{"formula": "Fe5Ni4Pt", "sg": "P4/mmm", "xc": "LDA", "remark": "doubtful: it includes the strain energy of another functional's geometry", "E_form [eV per atom]": 0.00}
{"formula": "Li2NbO6Ta", "sg": "C2/m", "xc": "HSE06@PBE", "theoretical lowest direct band-gap energy E_dir [eV]": 5.803}
{"formula": "indium gallium zinc oxide", "sg": "R3m", "xc": "GGA-PBEsol", "average electron effective mass [m_0]": 0.19, "measured": "InGaZnO4 (amorphous): electron mass = 0.34 m_e"}
{"formula": "rock-salt PbTe", "sg": "Fm-3m", "case": "+2.4% biaxial strain in the (111) plane, other dimensions held", "xc": "LDA", "remark": "without LO-TO splitting", "maximum zone-center phonon frequency (no LO-TO splitting) [cm-1]": 32, "measured": "unstrained PbTe (Fm-3m): highest zone-centre phonon = 31.7 cm⁻¹ (a transverse optical mode, at 300 K)"}
{"formula": "ordered Hg0.5Zn0.5O", "sg": "Cmmm", "xc": "MACE-MPA-0 (machine-learned potential)", "volume [A^3/atom]": 16.0}
{"formula": "ordered Mg0.5Zn0.5Se", "sg": "P3m1", "case": "ε_[11-20] = +2.25%, uniaxial", "xc": "PET-OMat-S+D3(BJ) (machine-learned potential)", "volume [A^3/atom]": 24.5}
{"formula": "PbRu2SnO6", "sg": "P4/mmm", "xc": "HSEsol", "remark": "doubtful", "largest local magnetic moment (spin contribution) [μB]": 1.071}
{"formula": "CdO2Sr", "sg": "P4/mmm", "case": "fixed CaCdO2 cell", "xc": "GGA-PBEsol", "theoretical band gap [eV]": 0.31}
{"formula": "F3HgNi", "sg": "Pm-3m", "case": "ferromagnetic (111) planes stacked antiferromagnetically", "xc": "GGA-PBEsol", "volume [A^3/atom]": 12.6}
{"formula": "FeMnP2", "sg": "Pmc2_1", "xc": "GGA-PBEsol", "theoretical band gap [eV]": 0.00}
{"formula": "Al4AsGa4N7", "sg": "Pm", "xc": "PET-OMat-S (machine-learned potential)", "remark": "without LO-TO splitting", "maximum zone-center phonon frequency (no LO-TO splitting) [cm-1]": 755}
{"formula": "Si4W3Zr2", "sg": "C2/m", "xc": "r²SCAN", "E_form [eV per atom]": 0.00}